Simulation summary

PBEsol gives antiperovskite CFe3Ga a lowest Γ-point phonon frequency excluding acoustic modes (imaginary reported as negative) of 154.9 cm-1. PBEsol gives HgMg2SeTe2 (I-4m2, No. 119) a calculated lowest direct band-gap energy E_dir of 0.738 eV. PBE gives orthorhombic CsPbBr3 (Pnma) (-1% uniaxial strain along [100]) (remark: doubtful: the result may have an error that comes from the set-up or the analysis) an effective mass of electrons of 0.67 mₑ. PBEsol0 predicts that HfO8TiZr2 (C222, No. 21) (+1.6% [001] uniaxial strain, lateral dimensions fixed) has a calculated band gap of 5.22 eV. RPBE gives monoclinic AlGaO3 (C2/m, No. 12) a calculated lowest direct band-gap energy E_dir of 3.690 eV. Experimentally, AlGaO3 (alloy, R-3c) has a band gap of 6.45 eV (film, XPS energy-loss onset). LDA predicts that CdGeO4Zn (Imma, No. 74) (using the CdZnSiO4 cell parameters) has an effective mass of electrons of 0.23 mₑ. MACE-MPA-0 (machine-learned potential) gives InO3Sc (P6_3/mmc, No. 194) (+0.5% (0001) biaxial strain) a total energy per atom referenced to zero strain of 0.630 meV atom⁻¹ and a mean in-plane stress (negative in compression) of 1.515 GPa. AM05 gives a two-dimensional crystal of SeTeV a largest local spin magnetic moment μ_spin of 1.204 Bohr magnetons.